DFT results

EAM (force field) gives NiAg (P4/mmm) a softest optical mode frequency at q = 0 (negative if unstable) of 148.1 cm^-1.
DFT-r2SCAN gives Mo1 O6 W1 (P4/mmm, #123) (P = 10 GPa) a V/N of 13.2 Å³ per atom.
PET-OMat-S (machine-learned potential) gives B1 Fe1 (Cmcm, #63) a total energy with respect to the Pnma structure of -8.65 meV atom⁻¹.
DFT-PBEsol predicts that Ge5 Sb8 Si1 (Pm, #6) has an E_f of 0.27 eV/atom.
PET-OMAD-S (machine-learned potential) predicts that Cd1 S2 Zn1 (P3m1, #156) has a total energy with respect to the R3m structure of 1.19 meV atom⁻¹.
DFT-PBEsol gives Al4 As1 P3 (P-43m, #215) an E_f of -0.54 eV/atom.
DFT-r2SCAN gives Ge1 Nb3 (Pm-3m, #221) a V/N of 17.3 Å³ per atom. When Ge1 Nb3 (Pm-3n) is measured, the volume is 17.25 Å³/atom (diffraction).
DFT-r2SCAN predicts that As1 Sb1 (R3m, #160) (sheared by +4.5% between the [11-20] and [0001] axes) has an average nearest-neighbour interatomic distance of 2.721 angstrom, a shortest As nearest-neighbour distance of 2.721 angstrom and a maximum first-shell As–neighbour separation r_max of 2.739 angstrom.
rev-vdW-DF2 gives ReSSe (P-3m1) a density ρ of 8.841 g cm⁻³, an average nearest-neighbour interatomic distance of 2.444 angstrom, a unit-cell edge length a of 3.185 angstrom, a c of 12.71 angstrom and a mean distance between the rhenium site and the 6 closest atoms of 2.482 angstrom.
SevenNet-l3i5 (machine-learned potential) predicts that Mo1 N2 Nb1 (P-3m1, #164) has a softest optical mode frequency at q = 0 (negative if unstable) of 61.50 cm^-1.
PET-OMat-S (machine-learned potential) predicts that Hf2ZrGeO8 (Pmm2) has a V/N of 11.2 Å³ per atom.
DFT-PBEsol gives Fe2CoPtNi8 (Amm2) (-1.2% uniaxial strain along [001]) a magnetization M of 1.02 μB per atom.
AM05 gives Hf1 N4 Ti2 Zr1 (C2/m, #12) a density of states within about 0.2 eV of the Fermi energy of 0.395 states/eV per atom.
DFT-PBE predicts that Fe5 Pt1 (Cmmm, #65) has a density ρ of 10.41 g cm⁻³, an average nearest-neighbour interatomic distance of 2.478 angstrom, a unit-cell edge length a of 4.187 angstrom, a lattice parameter b of 12.39 angstrom, a c of 2.918 angstrom and a mean distance between the iron site and the 12 closest atoms of 2.657 angstrom.
DFT-r2SCAN gives TaNbN2 (P3m1) a density of states within about 0.2 eV of the Fermi energy of 0.232 states/eV per atom and an average Fermi velocity of 3.393 10⁵ m/s.
DFT-PBEsol predicts that Au1 Cu1 Sn2 (Imm2, #44) (+2% (010) biaxial strain, out-of-plane dimension fixed) has a density of states within about 0.4 eV of the Fermi energy of 0.364 states/eV per atom, a strain energy of 9.649 meV atom⁻¹ and a mean biaxial stress (tension positive) of 3.577 GPa.